tetragonal Ag6 Ca1 Si2 (P4/mmm) was studied in r2SCAN (remark: doubtful), where its shear modulus (VRH average) equals 32.84 GPa, its E_VRH equals 87.90 GPa, its single-crystal elastic constant C12 equals 56.02 GPa, its single-crystal elastic constant C33 equals 129.9 GPa, its Poisson's ratio (Voigt–Reuss–Hill average) equals 0.338 and its aggregate compressional wave velocity VP equals 4.238 km/s. Within TASK, tetragonal Bi4 Pt4 Ti3 (I4̄2m) (biaxially strained by +1% in the (100) plane) is found to have a computed band gap Eg of 0.67 eV. cubic Lu3 Sb4 Sc1 (Pm3̄m) (-1.5% uniaxial strain parallel to [111]) was studied in r2SCAN, where its stress along the uniaxial loading direction (positive for tension) equals -0.758 GPa. Within PBEsol, CaC2 (I4/mmm) (-3.6% biaxial strain in the (110) plane) is found to have a V/N of 14.6 Å³/atom. When unstrained CaC2 (P-1) is measured, the volume is 16.32 Å³/atom (diffraction). Within WC, rhombohedral Ag1 Ba1 Ga1 Mg1 (R3m) (+3.6% uniaxial strain parallel to [0001]) is found to have a mean density of states in a window of roughly ±0.2 eV centred on EF of 0.660 states/eV per atom and a mean magnitude of the group velocity on the Fermi surface of 3.667 10⁵ m/s. orthorhombic Mg1 Se2 Sn2 Te1 (Fmm2) was studied in PET-OMat-S (machine-learned potential) (remark: without LO-TO splitting), where its ω_max(Γ) equals 164 cm-1. Within MACE-MPA-0 (machine-learned potential), cubic Fe4 Pd1 Pt1 (F4̄3m) (+2% uniaxial strain parallel to [001]) is found to have an elastic strain energy of 2.772 meV atom⁻¹ and a stress along the uniaxial loading direction (positive for tension) of 3.355 GPa. spinel zinc gallium oxide (Fd3̄m) (+0.8% uniaxial strain parallel to [001]) was studied in vdW-DF3-opt1, where its V/N equals 10.5 Å³/atom. tetragonal Au1 Cu1 P1 S4 (I4̄) was studied in PBEsol, where its mean density of states in a window of roughly ±0.2 eV centred on EF equals 0.559 states/eV per atom. InAs (P-6m2) was studied in HSE06, where its mean density of states in a window of roughly ±0.2 eV centred on EF equals 0.427 states/eV per atom. monoclinic Co2 Fe2 Ni2 Pd1 (Pm) (ordered, space group Pm, 46% unlike pairs) was studied in MACE-MPA-0 (machine-learned potential), where its enthalpy of formation equals 0.07 eV atom⁻¹. trigonal Cu1 F6 In1 Rb1 (P3̄1m) was studied in SevenNet-0 (machine-learned potential), where its V/N equals 18.9 Å³/atom. FeS2 (Pnnm) (on the lattice of FeSe2) was studied in r2SCAN, where its computed minimum direct band gap equals 1.263 eV. Within rev-vdW-DF2, rhombohedral Bi2 Ge3 Te6 (R3̄m) is found to have a harmonic mean of the directional hole effective masses of 0.088 m_e. Within HSE06, cubic Ge1 Ir1 Mn1 Zr1 (F4̄3m) is found to have an enthalpy of formation of -0.27 eV atom⁻¹. Within GFN1-xTB (tight binding), Ge5Si4C (Imm2) (-3% biaxial strain in the (001) plane) is found to have a mean density of states in a window of roughly ±0.2 eV centred on EF of 0.126 states/eV per atom. Within r2SCAN, hexagonal Al2 Ta1 (P6₄22) is found to have a mean density of states in a window of roughly ±0.2 eV centred on EF of 0.600 states/eV per atom. Within PBE0, trigonal Al1 Ga2 N3 (P3m1) (biaxially strained by +1% in the (0001) plane) is found to have a computed minimum direct band gap of 4.453 eV. Experimentally, Al1 Ga2 N3 (alloy, P63mc) has a band gap of 4.09 eV (film, photoluminescence peak). Within PBEsol, double perovskite LiLa₂NbO₆ (biaxially strained by -1.2% in the (001) plane) is found to have a computed band gap Eg of 3.52 eV. Within PET-OMAD-S (machine-learned potential), rhombohedral Ga3 Hf1 Pd4 (R3̄m) is found to have an enthalpy of formation of -0.67 eV atom⁻¹. orthorhombic CTe₂ (carbon ditelluride) (Pbcn) (biaxially strained by +0.8% in the (001) plane) was studied in GW (G₀W₀@r2SCAN), where its computed minimum direct band gap equals 2.458 eV. AgCrP2S6 (P2/c) was studied in TASK (remark: not the ground state), where its largest local magnetic moment (spin contribution) equals 3.343 μB. Within LDA, monoclinic Co2 Fe1 Pd2 Pt4 (Cm) (remark: doubtful: it includes the strain energy of another functional's geometry) is found to have an enthalpy of formation of -0.01 eV atom⁻¹. Within LDA, trigonal Se3 Te5 Ti3 V1 (P3m1) is found to have a mean density of states in a window of roughly ±0.4 eV centred on EF of 0.675 states/eV per atom, a DOS spin polarization near EF of -3.33 % and a largest local magnetic moment (spin contribution) of 0.877 μB. hexagonal La3 Mg3 Ni1 Pd2 (P6̄2m) (biaxially strained by +2% in the (101̄0) plane) was studied in MACE-MPA-0 (machine-learned potential), where its V/N equals 24.6 Å³/atom. NaCl (common salt) (biaxially strained by +1.5% in the (110) plane) was studied in LDA, where its harmonic mean of the directional hole effective masses equals 1.259 m_e, its elastic strain energy equals 1.729 meV atom⁻¹ and its half-trace of the in-plane stress tensor (compression negative) equals 0.870 GPa. Within PBEsol, orthorhombic BeSiN₂ (beryllium silicon nitride) (Pca2₁) is found to have a highest Γ-point phonon frequency of the simulation cell of 1011 cm-1 and an energy difference ΔE with respect to the Pna21 ordered configuration of 112.0 meV atom⁻¹. LuHBrI (P-3m1) was studied in LDA, where its enthalpy of formation equals -1.62 eV atom⁻¹. rhombohedral Au2 Ni1 Sn1 (R3m) ([11̄00]–[0001] shear strain: +5.4%) was studied in HISS, where its computed band gap Eg equals 0.00 eV. Within r2SCAN+D3(BJ), triclinic C₆H₂₂Br₄N₂Sn (P1̄) (lattice fixed to that of C₆H₂₂Cl₄N₂Sn) is found to have an average nearest-neighbour interatomic distance of 1.238 angstrom. tetragonal Nb1 O8 Ti2 Zr1 (P422) was studied in r2SCAN, where its total magnetic moment per atom equals 0.08 μB per atom. Within OFR2, orthorhombic Ag1 La1 N1 Ti1 (Cmcm) is found to have a mean density of states in a window of roughly ±0.2 eV centred on EF of 0.566 states/eV per atom.